Computed values

DFT (r2SCAN) run on cubic SnInSc [#216] finished: theoretical energy gap = 0.0 eV
HSE06@PBE run on Na2Li2OSe [R3m], on the lattice of Na2Li2OTe finished: theoretical energy gap = 2.3 eV
DFT-PBEsol run on trigonal MoSeS [#164] finished: theoretical energy gap = 0.6 eV [measured: MoSeS (P3m1): optical gap = 1.78 eV (film, 1 layer, 0 K, photoluminescence of the neutral exciton)]
DFT-PBEsol run on orthorhombic Mo2GeSi3 [#38], uniaxially strained by +1.6% along [100], zero transverse strain finished: theoretical energy gap = 0.0 eV
GW (G0W0 from PBE) run on orthorhombic SnTeO4 [#65] finished: theoretical energy gap = 1.1 eV
HSE06+SOC run on zinc blende AlN finished: theoretical energy gap = 4.5 eV [measured: band gap = 5.34 eV (zincblende)]
hybrid DFT (HSE06) run on orthorhombic InS [#58], starting from orthorhombic Pnnm finished: theoretical energy gap = 1.6 eV [measured: band gap = 1.9 eV (single crystal, 300 K, optical measurements)]
B3LYP run on triclinic BiLi2AsF12 [#2], (001)-plane biaxial strain: +0.8% finished: theoretical energy gap = 5.0 eV